Computed values

r2SCAN+U predicts that K2CrH2F8 (P21/c) has a pressure coefficient of the band gap dE_g/dP of -5.2 meV/GPa, a calculated band-gap deformation potential dE_g/d ln V of 0.10 eV, a calculated a_V (lowest direct gap) of 0.10 eV, a volume scaling exponent of the magnetic moment of 0.02 and a bulk modulus B of 18.4 GPa.
r2SCAN+rVV10 gives NaAt (Fm-3m) a pressure coefficient of the band gap dE_g/dP of 108 meV/GPa, a calculated band-gap deformation potential dE_g/d ln V of -1.85 eV, a calculated a_V (lowest direct gap) of -1.85 eV and a bulk modulus B of 17.1 GPa.
r²SCAN predicts that AgSCN (C2/c) has a pressure coefficient of the band gap dE_g/dP of -132 meV/GPa, a calculated band-gap deformation potential dE_g/d ln V of 2.61 eV, a calculated a_V (lowest direct gap) of 2.81 eV and a bulk modulus B of 19.8 GPa.
r2SCAN+U gives CoF3 (No. 127) a pressure coefficient of the band gap dE_g/dP of 10.2 meV/GPa, a calculated band-gap deformation potential dE_g/d ln V of -1.11 eV, a calculated a_V (lowest direct gap) of -0.94 eV, a volume scaling exponent of the magnetic moment of 0.14 and a bulk modulus B of 109 GPa.
r2SCAN+rVV10 predicts that BaBiCuSe3 (No. 11) has a pressure coefficient of the band gap dE_g/dP of 60.6 meV/GPa, a calculated band-gap deformation potential dE_g/d ln V of -2.74 eV, a calculated a_V (lowest direct gap) of -2.93 eV and a bulk modulus B of 45.3 GPa.
r²SCAN predicts that BiVO4 (Pbcn) has a pressure coefficient of the band gap dE_g/dP of -38.2 meV/GPa, a calculated band-gap deformation potential dE_g/d ln V of 3.34 eV, a calculated a_V (lowest direct gap) of 3.56 eV and a bulk modulus B of 87.3 GPa. In the lab, BiVO4 (C2/c) shows a bulk modulus of 150 GPa.
r2SCAN+rVV10 predicts that Ba2Sn3S8 (C2/m) has a pressure coefficient of the band gap dE_g/dP of 53.0 meV/GPa, a calculated band-gap deformation potential dE_g/d ln V of -2.61 eV, a calculated a_V (lowest direct gap) of -0.10 eV and a bulk modulus B of 49.3 GPa.
r²SCAN predicts that orthorhombic BaSi2 has a pressure coefficient of the band gap dE_g/dP of -64.0 meV/GPa, a calculated band-gap deformation potential dE_g/d ln V of 2.15 eV, a calculated a_V (lowest direct gap) of 1.86 eV and a bulk modulus B of 33.7 GPa. In the lab, BaSi2 (Pnma) shows a bulk modulus of 27.94 GPa (powder, high-pressure X-ray diffraction).